LaAuO [P4/nmm] by mBEEF → theoretical band gap Eg 0.42 eV
Mg5CdPt4Au2 [I4/mmm], at 10 GPa by r2SCAN → theoretical band gap Eg 0.00 eV
Zr₂As [I4/mmm] by mTASK → theoretical band gap Eg 0.00 eV
LaYGaAl [F4̄3m] by r2SCAN → theoretical band gap Eg 0.00 eV
TlInS2 [R3m] by MGGAC → theoretical band gap Eg 1.29 eV; vs lab value: TlInS2 (monoclinic layered, C2/c): band gap = 2.23 eV (300 K, optical measurements)
In4Al2P3Sb3 [P3m1], +0.8% uniaxial strain along [11-20] by r2SCAN → theoretical band gap Eg 0.00 eV
Sc₂TiO₅ [Cmcm] by PBEsol → theoretical band gap Eg 3.19 eV
Ba₄CaS₅ [R3̄m] by HSE06 → theoretical band gap Eg 3.05 eV
AsFCl₂ [Cm] by DD-RSH-CAM → theoretical band gap Eg 6.19 eV
Pd₃Hf [Pm3̄m] by HSE12s → theoretical band gap Eg 0.00 eV
Cu5Sn [F-43m] by PBEsol → theoretical band gap Eg 0.00 eV; vs lab value: Cu5Sn (phase not stated): band gap = 0 eV (metallic, no gap)
magnesium metasilicate post-perovskite by GW (G0W0@r2SCAN) → theoretical band gap Eg 8.20 eV; vs lab value: MgSiO3 (enstatite, Pbca): band gap = 8.8 eV (300 K, normal-incidence specular reflectance)
half-Heusler MgPtSb by HSE06 → theoretical band gap Eg 0.00 eV
Sn2Cd2SeTe3 [R3m], on the lattice of Sn2Ge2SeTe3 by HSE06 → theoretical band gap Eg 0.00 eV
Rb3TaSeTe3 [R3m] by HSE06 → theoretical band gap Eg 2.18 eV
ZrAuCl₆ [P1̄], under biaxial strain of -3% in the (010) plane, other dimensions fixed by rVV10 → theoretical band gap Eg 0.00 eV